RuTi2 (space group P-3m1)
functional: rVV10
DOS near E_F (about ±0.2 eV): 1.038 states/eV per atom
spin polarisation in the vicinity of the Fermi level: -1.49 %
max. atomic spin moment m_s: 0.748 μB

Cu2Co5V (space group I4/mmm)
functional: DFT-r2SCAN
remark: doubtful
DOS near E_F (about ±0.2 eV): 0.668 states/eV per atom
spin polarisation in the vicinity of the Fermi level: -47.69 %
max. atomic spin moment m_s: 1.646 μB

HgMgS2 (space group P3m1)
functional: DFT (LDA)
θ_D from elastic constants: 191.5 K

CoIr5 (space group Cmmm)
functional: SevenNet-0 (machine-learned potential)
remark: without LO-TO splitting
ω_max(Γ): 185 cm-1

C7H4Br2O (space group P21/m), (010)-plane biaxial strain: +1.5%
functional: HSE06+D3
mean atomic volume: 13.6 A^3/atom
lab value: unstrained C7H4Br2O (P21/m): volume = 12.96 Å³/atom (123 K, diffraction)

Mn2FeSi2 (space group Immm)
functional: DFT-r2SCAN
volumetric mass density: 5.842 g/cm3
average nearest-neighbor distance: 2.350 Å
cell length a: 3.756 Å
lattice constant b: 4.941 Å
cell length c: 6.796 Å
average distance from the Mn site to its 15 nearest neighbors: 2.788 Å

La3MgO (space group Pm-3m), under 0.5 GPa pressure
functional: vdW-DF2
DOS near E_F (about ±0.2 eV): 0.880 states/eV per atom

MnMg3N2O (space group P4/mmm)
functional: TM
mean atomic volume: 10.8 A^3/atom

Pb2CaTe3 (space group Immm), -1% uniaxial deformation along [010]
functional: PBE0
theoretical E_gap: 2.30 eV

ZnHg2Se2Te (space group I-4m2)
functional: SevenNet-0 (machine-learned potential)
Hill-averaged shear modulus G_H: 11.36 GPa
Hill-averaged Young's modulus: 31.28 GPa
second-order elastic constant C11: 59.29 GPa
second-order elastic constant C12: 27.52 GPa
second-order elastic constant C13: 37.75 GPa
second-order elastic constant C33: 55.15 GPa

SmLuSi (space group I4/mmm)
functional: SevenNet-l3i5 (machine-learned potential)
Hill-averaged shear modulus G_H: 24.08 GPa
Hill-averaged Young's modulus: 64.79 GPa
second-order elastic constant C11: 88.56 GPa
second-order elastic constant C12: 57.65 GPa
second-order elastic constant C13: 51.70 GPa
second-order elastic constant C33: 138.8 GPa

WAs (space group P4/nmm)
functional: SCAN
remark: doubtful: it includes the strain energy of another functional's geometry
formation energy: 0.17 eV/atom

Cu2ZnSiS2Se2 (space group Fmm2), at 8 GPa
functional: DFT (LDA)
electron band mass: 0.18 m_0

Cu4Ni5Ge2Sb (space group P3m1)
functional: MACE-MPA-0 (machine-learned potential)
remark: doubtful: the cells may differ in a second way, such as a distortion that only some of them made, so their differences needn't come from the stated change
mean atomic volume: 12.6 A^3/atom

Al6Si5 (space group R-3c), at 20 GPa
functional: SCAN
theoretical direct band gap: 1.117 eV

O1-NiO2 (space group P-3m1), +3% uniaxial deformation along [0001]
functional: HSE06+D3
remark: doubtful: two programs disagree under rVV10
cell length c: 4.727 Å

RhAuCs2Cl6 (space group Fm-3m)
functional: DFT-r2SCAN
theoretical E_gap: 0.41 eV

Sr2OTe (space group P4/nmm)
functional: MGGAC
electron band mass: 0.37 m_0

anti-CdI2-type Ti2O, -0.5% uniaxial deformation along [0001]
functional: GFN1-xTB (tight binding)
DOS near E_F (about ±0.2 eV): 2.283 states/eV per atom
average v_F: 0.807 10⁵ m/s
E_strain: -0.011 meV atom⁻¹
longitudinal stress in uniaxial tension (+) or compression (−): -0.978 GPa

SrCo2GeP (space group Fmm2), Fmm2 order
functional: DFT-PBEsol
volumetric mass density: 6.326 g/cm3
average nearest-neighbor distance: 2.402 Å
cell length a: 5.492 Å
lattice constant b: 16.41 Å
cell length c: 10.80 Å

In2BaB2O7 (space group Cmcm), same cell size and shape as BaGa2B2O7
functional: r2SCAN-L
theoretical direct band gap: 3.278 eV

MnGe (space group P213), +2% biaxial strain parallel to (111), zero out-of-plane strain
functional: SevenNet-0 (machine-learned potential)
E_strain: 7.562 meV atom⁻¹
mean in-plane stress (negative in compression): 4.309 GPa

HgLi2SiS3Se (space group Cm), Cm ordering, 50% unlike pairs
functional: DFT-r2SCAN
mean atomic volume: 21.8 A^3/atom

GaAlTi4 (space group Cmmm)
functional: DFT-PBEsol
mean atomic volume: 16.0 A^3/atom

Sc2ZrIn (space group P4/mmm)
functional: WC
θ_D from elastic constants: 326.1 K

C12H18Cd2Cl4N6S2 (space group P-1)
functional: OFR2
theoretical E_gap: 3.21 eV

Ga2Sb2NP3 (space group P3m1), same cell size and shape as Ga2Al2NP3
functional: DFT-r2SCAN
average nearest-neighbor distance: 2.199 Å
average distance from the Sb site to its 4 nearest neighbors: 2.380 Å

Ni4Co3Pt3 (space group P3m1)
functional: EAM (force field)
remark: without LO-TO splitting
ω_max(Γ): 311 cm-1

Sc2Y2GaN5 (space group R-3m)
functional: DFT-HSE06
theoretical direct band gap: 2.128 eV

Nb10Si7 (space group P-31m)
functional: PET-OMat-S (machine-learned potential)
Hill-averaged shear modulus G_H: 101.7 GPa
Hill-averaged Young's modulus: 257.0 GPa
second-order elastic constant C11: 336.4 GPa
second-order elastic constant C12: 116.3 GPa
second-order elastic constant C13: 97.79 GPa
second-order elastic constant C33: 338.1 GPa

AuScO2 (space group R-3m)
functional: B3LYP
remark: without LO-TO splitting
ω_max(Γ): 653 cm-1

Ni2FeB (space group Pnma)
functional: SevenNet-0 (machine-learned potential)
mean atomic volume: 9.6 A^3/atom